DFT-r2SCAN predicts that N5Zr4 [C2/m] has a heat of formation of -1.8 eV/atom.

DFT-r2SCAN gives a neutral Va_V center in C3Ti2V2 [C2/m] (V-rich) a defect formation energy of 4.6 eV.

DFT-HSE06 predicts that interstitial H in Zn5TeSe4 [I-4m2] has an E(+/−) - E_VBM of 1.36 eV and an E_CBM - E(+/−) of 0.71 eV.

DFT-r2SCAN predicts that a (111) slab of Ca6NbO8 [Fm-3m] (terminated by half a layer of Ca, with O beneath, from the bulk band edges) has a conduction band minimum below the vacuum level of 2.8 eV.

DFT-r2SCAN gives a (110) slab of Heusler AlCo2Ti [Fm-3m] (AlCo2Ti-terminated, with AlCo2Ti beneath) a shift of the outer Co atoms toward the vacuum, relative to the slab midplane of -0.09 Å, a shift of the outer Ti atoms toward the vacuum, relative to the slab midplane of -0.03 Å and a shift of the outer Al atoms toward the vacuum, relative to the slab midplane of 0.04 Å.

DFT-HSE06 gives a nearest-neighbor Va_Se–Va_W pair in 2H-Se2W (remark: v_Se–v_W(-3) may not be converged; the host may rearrange around v_Se–v_W(-2)) an E(2−/3−) - E_VBM of 1.43 eV and an E_CBM - E(2−/3−) of 0.02 eV.

r²SCAN with HSE06 band edges predicts that a Zr_La center in Ag2La2O2SeTe [P4mm] (site 1b at 0.5 0.5 0.6, in the growth that favours it most) has a defect formation energy of the +1 charge state for E_F at the valence band edge of 0.29 eV, a defect formation energy of the 0 charge state for E_F at the valence band edge of 2.06 eV and a defect formation energy of the -1 charge state for E_F at the valence band edge of 4.17 eV.

DFT-r2SCAN gives a (11-20) slab of Co12Hf2P7 [P-6] (Co-terminated, with HfP (out of Hf2P), Co, CoP and CoP beneath) a vacuum work function of 4.2 eV.

r²SCAN+rVV10 with HSE06 band edges gives a Mg_In center in InNa3Se6Tm2 [C2/m] (remark: further charges may be stable) a N_unpaired (q = 0) of 1 and a N_unpaired (q = -1) of 0.00.

r²SCAN+rVV10 predicts that a (10-17) slab of Se2TlTm [R-3m] (terminated by half a layer of Tl, with Se beneath) has a surface energy σ of 0.5 J/m^2.

DFT-HSE06 gives the (100) surface of half-Heusler TiPtGe [F-43m] (ending in TiGe over Pt, from the bulk band edges) a conduction band minimum below the vacuum level of 3.0 eV.

r²SCAN on a learned potential's paths predicts that Ca vacancy hopping in B3Ca5FO9 [Cm] (ion charge: 2, path: the easiest) has a migration energy of 0.82 eV.

DFT-r2SCAN gives CuInS2 [Pna2_1] a calculated minimum direct band gap of 0.40 eV. In experiments on CuInS2 (chalcopyrite, I-42d), the band gap is 1.55 eV (single crystal, optical absorption).

DFT-HSE06 gives a nearest-neighbor C_O–C_O pair in alpha-quartz O2Si a total magnetic moment in charge state 0 of 0 μ_B and a total magnetic moment in charge state -1 of 1 μ_B.

DFT-r2SCAN gives the (100) surface of Mg5ZrPd6 [Immm] (ending in Mg5ZrPd6 over Mg5ZrPd6) a surface energy σ of 1.2 J/m^2.

r²SCAN+rVV10 gives Br2FGd [P6_3/mmc] a saturation magnetisation μ_0M_s of 0.84 T.